Calculated properties

ZnO (zinc monoxide) in P6$_{3}$mc, (11-20) plane strained biaxially by +1% by GGA-PBEsol → atomic volume 11.9 Å³ per atom
Cu$_{7}$Al in Fm-3m by PET-OMat-S (machine-learned potential) → atomic volume 12.1 Å³ per atom
TaW$_{2}$Ti in C2/m by r2SCAN+rVV10+SOC → atomic volume 16.3 Å³ per atom
2H-tantalum disulphide by rVV10 → atomic volume 19.8 Å³ per atom; vs experiment: volume 19.18 Å³/atom (diffraction)